Simulation summary

crystal; space group; case; method; remark; result; measured
InGa7P5As3; Cm; +2% uniaxial strain along [010]; GFN1-xTB (tight binding); -; "ΔE vs. the undeformed cell 2.525 meV/atom; σ (uniaxial, tension positive) 1.737 GPa"; -
orthorhombic HfZrTi2Si8 (hafnium zirconium titanium silicide); C222; -; PBE; -; volume per atom 15.4 Å³/atom; -
trigonal ordered K0.5Li0.5S; P3m1; -; HSE06; -; calculated E_g^dir 2.497 eV; -
cubic CO2; Fd-3m; -; SevenNet-l3i5 (machine-learned potential); -; volume per atom 11.1 Å³/atom; CO2 (Pa-3): volume = 14.82 Å³/atom (150 K, diffraction)
monoclinic intermetallic NbW2Mo3; C2/m; -0.8% biaxial strain in the (001) plane; LDA; -; "maximum distance from Mo to its first-shell neighbors 2.734 angstrom; lattice strain perpendicular to the (001) planes 0.646 %"; -
monoclinic YScInN3 (yttrium scandium indium nitride); Cm; +4.5% shear strain between [001] and [010]; r2SCAN; -; average electron effective mass 0.39 m₀; -
cubic intermetallic AuIn; Pm-3m; -; PBE+D3(BJ); -; DOS within ~0.2 eV of E_F 0.450 states/eV per atom; -
cubic MoGe3 (molybdenum germanide); Pm-3n; -; PET-OMat-S (machine-learned potential); -; "longitudinal wave velocity of the polycrystalline aggregate 4.972 km/s; polycrystalline transverse sound velocity 2.738 km/s; Debye characteristic temperature from elastic data 359.5 K"; -
trigonal Na6S5O; P3; -1% uniaxial strain along [1-100]; WC; -; volume per atom 21.7 Å³/atom; -
trigonal Zr4In2BO; P-3m1; at 8 GPa; PBEsol; -; (V − V_0)/V_0 -5.829 %; -
orthorhombic TiNiSi4 (titanium nickel silicide); F222; -; SevenNet-l3i5 (machine-learned potential); doubtful: it relaxed to a cell whose proportions differ from the given one's by over 8%; lowest zone-center optical phonon frequency (negative if imaginary) 69.26 cm⁻¹; -
monoclinic Sr8VGe2O14; C2; -; r2SCAN; -; largest local spin magnetic moment μ_spin 0.940 μB; -
trigonal Nb5MoC3N3; P3m1; -0.75% biaxial strain in the (0001) plane; r2SCAN; -; volume per atom 10.7 Å³/atom; -
trigonal MgCdZnO3 (magnesium cadmium zinc oxide); P3m1; -; PBEsol; -; volume per atom 13.1 Å³/atom; -
2H-InAs; -; -1% biaxial strain in the (11-20) plane; PET-OMat-S (machine-learned potential); without LO-TO splitting; highest phonon wavenumber at q = 0 (without LO–TO splitting) 202 cm⁻¹; InAs (P63mc): highest zone-centre phonon = 217.2 cm⁻¹ (nanostructure, 78 K, Raman scattering)
hexagonal SnSi2 (tin silicide); P6/mmm; -; GFN1-xTB (tight binding); doubtful: it relaxed to a cell whose proportions differ from the given one's by over 8%; energy difference ΔE with respect to the C2/m phase 175.6 meV/atom; -
tetragonal ordered Hf0.5Ti0.5O2; P-4m2; -; r2SCAN; doubtful; average electron effective mass 1.11 m₀; -
rhombohedral RbSn2Sb3O12; R-3; -; MACE-MPA-0 (machine-learned potential); without LO-TO splitting; highest phonon wavenumber at q = 0 (without LO–TO splitting) 814 cm⁻¹; -
TiSiN2O; P21; +3% biaxial strain in the (001) plane; r2SCAN; -; volume per atom 14.5 Å³/atom; -
tetragonal intermetallic Cr2Ni3Zn; P4/mmm; -; PBEsol; -; volume per atom 10.9 Å³/atom; -
hexagonal SnVS2Se2; P-6m2; -; PET-OMat-S (machine-learned potential); doubtful: it includes the strain energy of another functional's geometry; formation energy -0.29 eV atom⁻¹; -
orthorhombic NaAuO (sodium gold oxide); Cmme; -; PBEsol; -; average electron effective mass 0.88 m₀; -
orthorhombic intermetallic Ag5CuSn2; Pmm2; -3% uniaxial strain along [100]; MACE-MPA-0 (machine-learned potential); -; volume per atom 18.5 Å³/atom; -
rhombohedral Li2NbSbO6; R-3; -; PBE; -; lowest zone-center optical phonon frequency (negative if imaginary) 112.0 cm⁻¹; -